Ho2Cu(SO4)2(TeO3)2 (P-1): calculated and measured properties

### Volume
| source | value | notes |
|---|---|---|
| r2SCAN | 13.19 Å³/atom | calculated |
| r²SCAN+U | 13.2 Å³/atom | calculated |
| lab | 13.22 Å³/atom | 100 K, diffraction |
| lab | 13.33 Å³/atom | 298 K, diffraction |